Ba2ThCu2Se5(010) surface in C2/m, 4.2 Å thin film; HSE; computed band gap: 2.69 eV
PdTl2Br2Cl4 in I4/mmm; vdW-DF-C09; computed band gap: 0.42 eV
RhPt3Sb8 in R-3, (0001) surface, 11.1 Å film; GGA-PBEsol; computed band gap: 0.00 eV
SrAu5Zn, (100) film, thickness: approx. 11 Å; HSE; computed band gap: 0.00 eV
GeAs2 in Pbam, sheet, 1 layer; HSEsol; computed band gap: 1.77 eV [measured: bulk GeAs2 (Pbam): band gap 1.06 eV]
Sc2InN3 in P4/nmm; HSE; computed band gap: 1.28 eV
BaSrPBr(11-20) surface in R3m, 9.0 Å thin film; r²SCAN; computed band gap: 1.51 eV
V2CGe(11-20) surface in R3m, 8.8 Å thin film; HSE; computed band gap: 0.00 eV [measured: bulk V2CGe (MAX phase, P63/mmc): band gap 0 eV (a metal, no gap)]
BaCaCdPAs in Cmc2_1; SCAN; computed band gap: 1.21 eV
Mn8Ge in I4/mmm; vdW-DF2; computed band gap: 0.00 eV
ScZr3In3, (0001) film, about 12 Å thick (on the ordered crystal's own axes); HSE; computed band gap: 0.00 eV
ordered SrTe2.5Se0.5 in Cmm2; HSE; computed band gap: 1.16 eV